First-principles data

α-BaZn2As2 (Pnma, No. 62), geometry: r2SCAN / G0W0 and the Wannier-Mott model, for the lowest exciton, which may be dark or indirect (remark: with the binding by the Wannier–Mott model) / calculated opt. band gap 0.93 eV; vs lab value: BaZn2As2 (tetragonal ThCr2Si2-type (beta), I4/mmm): band gap = 0.23 eV (ceramic, four-probe dc conductivity)
orthorhombic antimony(III) selenide, r2SCAN+rVV10 optimized structure / r2SCAN+rVV10 with independent particles and G0W0's gap, where absorption reaches 1 per μm / calculated opt. band gap 1.55 eV; vs lab value: band gap = 1.2 eV (orthorhombic)
CsCdInTe3 (C2/c), on the r2SCAN+rVV10 structure / G0W0 and the Wannier-Mott model, for the lowest exciton, which may be dark or indirect (remark: with the binding by the Wannier–Mott model) / calculated opt. band gap 2.53 eV; vs lab value: band gap = 1.78 eV (direct)
1T-zirconium disulphide (P-3m1, No. 164), r2SCAN+rVV10 optimized structure / r2SCAN+rVV10 with independent particles and HSE06's gap, where absorption reaches 1 per μm (remark: by direct transitions alone, 0.83 eV above the indirect gap) / calculated opt. band gap 2.50 eV; vs lab value: band gap = 1.68 eV (1T octahedral layered)
AgBiP2S6 (P-1), on the r2SCAN+rVV10 structure / G0W0 and the Wannier-Mott model, for the lowest exciton, which may be dark or indirect (remark: estimated for the indirect exciton, with the direct one at 2.18 eV, and with the binding by the Wannier–Mott model) / calculated opt. band gap 1.97 eV; vs lab value: band gap = 1.7 eV (powder, 295 K, diffuse reflectance)
cubic yttrium(III) oxide, geometry: r2SCAN / r2SCAN with independent particles and HSE06's gap, where absorption reaches 1 per μm / calculated opt. band gap 5.70 eV; vs lab value: band gap = 5.5 eV (bixbyite)
Rb2Cu2TiS4 (P42/mcm, No. 132), geometry: r2SCAN / r2SCAN with independent particles and HSE06's gap, where absorption reaches 1 per μm (remark: by direct transitions alone, 0.44 eV above the indirect gap) / calculated opt. band gap 3.07 eV; vs lab value: band gap = 2.19 eV (optical absorption)
zinc-blende boron monophosphide, geometry: r2SCAN / r2SCAN with independent particles and HSE06's gap, where absorption reaches 1 per μm (remark: by direct transitions alone, 2.38 eV above the indirect gap) / calculated opt. band gap 4.34 eV; vs lab value: band gap = 2.0 eV (adamantine, 300 K)